DFT results

r²SCAN predicts that Sr₃CuAg₂As₃ in R32 (at 6 GPa) has a lattice constant a of 7.451 Å, a lattice constant c of 12.53 Å, a density of 6.345 g/cm³, a mean distance to the nearest neighbour of 2.677 Å, a shortest distance from Ag to its first shell of neighbours of 2.549 Å and a longest distance from Ag to its first shell of neighbours of 2.549 Å.
HISS gives Mg2AlNbO6 in R3 a theoretical band gap of 6.32 eV.
mBJ gives TaIrSi in F4̄3m a mean electron mass of 0.27 electron masses.
PET-OMat-S+D3(BJ) (machine-learned potential) gives sulfur dioxide in P2₁2₁2₁ (at 4 GPa) a volume of 14.1 Å³ per atom. In experiments on SO2 (Aea2) at ambient pressure, the volume is 18.45 Å³/atom (143 K, diffraction).